First-principles data

antiperovskite Pr3InN by r2SCAN+rVV10 -> cell volume per atom 25.9 Å^3/atom; vs measured: volume = 25.14 Å³/atom (diffraction)
HfS2Br2 [C2/m] by r2SCAN+rVV10 -> cell volume per atom 25.9 Å^3/atom
ScMn6Si6 [P6/mmm] by DFT-r2SCAN -> cell volume per atom 13.0 Å^3/atom
BiFeO3 [Pnma] by r2SCAN+U -> cell volume per atom 13.5 Å^3/atom; vs measured: BiFeO3 (R3c): volume = 12.36 Å³/atom (296 K, diffraction)
CaCu4Ge2 [I4/mcm] by DFT-r2SCAN -> cell volume per atom 15.4 Å^3/atom
Fr2Ta3O5Cl7 [No. 38], no spin by rev-vdW-DF2 -> cell volume per atom 24.1 Å^3/atom
Rb2KLuBr6 [No. 14] by r2SCAN+rVV10 -> cell volume per atom 34.3 Å^3/atom
Ti5B2C4 [No. 166] by DFT-PBE -> cell volume per atom 10.3 Å^3/atom
rubidium hexafluorotantalate(V) [No. 148] by DFT-HSE06 -> cell volume per atom 17.9 Å^3/atom
Cu3Pd2O5 [No. 84] by DFT-r2SCAN -> cell volume per atom 11.4 Å^3/atom
Cs3CrO4F [No. 140] by DFT-PBE -> cell volume per atom 23.2 Å^3/atom
Ba4CuFe3O12 [No. 229] by r2SCAN+U -> cell volume per atom 12.4 Å^3/atom